Computed values

[rev-vdW-DF2] tetragonal O4PbW: formation energy = -2.0 eV/atom [experiment: formation enthalpy -1121 kJ/mol, or -1.936 eV/atom (tetragonal)]
[r2SCANh] rock-salt ClNa (space group Fm-3m): theoretical band gap = 6.7 eV [experiment: band gap 9.0 eV (approximate, optical absorption)]
[revPBE+D3] CoP (space group Pnma): spin moment of Co = 0.00 μB
[AM05] NaYbS2 (space group R-3m): volume = 22 Å³/atom [experiment: volume 21.68 Å³/atom (293 K, diffraction)]
[BEEF-vdW] monoclinic ZrO2 (space group P21/c): volume = 12 Å³/atom [experiment: volume 11.70 Å³/atom (diffraction)]
[PBE+U] BaF4Fe (space group Cmc21): electronic permittivity = 2.49
[r2SCAN0] Sb2O5 (space group C2/c): volume = 11 Å³/atom [experiment: volume 11.37 Å³/atom (diffraction)]
[r2SCAN meta-GGA] scheelite-type BaO4W (remark: the highest polar mode's): TO phonon at Γ = 811 cm⁻¹
[optB86b-vdW] zinc-blende AsGa (space group F-43m): lattice constant a = 5.704 Å [experiment: a = 5.65 Å (300 K)]
[r2SCAN meta-GGA] AlB2-type B2U: cohesive energy = 6.55 eV per atom [experiment: cohesive energy 430.3 kcal/mol (derived from the formation enthalpy)]
[r2SCAN meta-GGA] half-Heusler CdLiP: theoretical least direct gap = 1.10 eV [experiment: band gap 1.3 eV (half-Heusler)]
[DFT (PBE)] rock-salt TaC (space group Fm-3m): formation energy = -0.6 eV/atom [experiment: formation enthalpy -144.8 kJ/mol (rock-salt, 298 K)]
[SCAN] Mo3Sb7 (space group Im-3m): spin moment of Mo = 0.00 μB
[MS2] D022 Al3Ta (space group I4/mmm): formation energy = -0.3 eV/atom [experiment: formation enthalpy -26.1 kcal/mol (298 K)]
[PBE0] chalcopyrite CuGaS2: static dielectric constant = 9 [experiment: static permittivity 9.53 (average over crystal directions)]
[r2SCAN+rVV10] Cs2SO4 (space group Pnma): formation energy = -2.1 eV/atom [experiment: formation enthalpy -1443 kJ/mol (298 K)]